DFT results

1. MnTe in Cmc21: r2SCAN0 theoretical band gap 3.9 eV [expt.: MnTe (P63/mmc): band gap 1.3 eV (approximate)]
2. AsIn₄P₃ in Cm, #8, under biaxial strain of +1.5% in the (001) plane: GW (G0W0 from PBE) theoretical band gap 0.6 eV
3. Al2PAs in P3m1: HSE06 theoretical band gap 2.4 eV
4. hexagonal La₂O₂S, under biaxial strain of +1.2% in the (101̄0) plane: HSE06@PBE theoretical band gap 4.4 eV
5. Al₂CoIr in P4/mmm, #123, uniaxially strained by +2% along [110]: WC theoretical band gap 0.0 eV
6. MoAsBr in P-6m2, on the lattice of MoPBr: rev-vdW-DF2 theoretical band gap 0.0 eV
7. LiAlPI in P63mc: PBEsol theoretical band gap 0.0 eV
8. O₂Si in P6₄22, #181: HSE06@PBE theoretical band gap 7.6 eV [expt.: O2Si (P3221): optical gap 8.5 eV (the onset of absorption, not the exciton's peak, at 80 K, by optical absorption, on a single crystal)]
9. bütschliite C₂CaK₂O₆: HSE06@PBE theoretical band gap 6.5 eV
10. Cd₅Ge₃O₈ in Cm, #8: HSE03 theoretical band gap 0.6 eV
11. wurtzite BN: PBEsol0 theoretical band gap 7.2 eV [expt.: BN (phase not stated): band gap 6.4 eV (300 K, indirect)]
12. MoO₃ in Cmcm, #63, ε = +2.4% along [001], all other strain components zero: PBE theoretical band gap 0.0 eV [expt.: unstrained MoO3 (orthorhombic layered, Pnma): band gap 3.0 eV]
13. CaF₂I₂Mg in R3̄m, #166: PBE theoretical band gap 3.1 eV
14. Cl₄CuGa in Cmmm, #65, pressurized to 2 GPa: HSE06 theoretical band gap 1.6 eV
15. BaPbZr2O6 in Cmmm: r2SCAN theoretical band gap 3.6 eV
16. GaBP2 in P-4m2: HSE06@PBE theoretical band gap 1.1 eV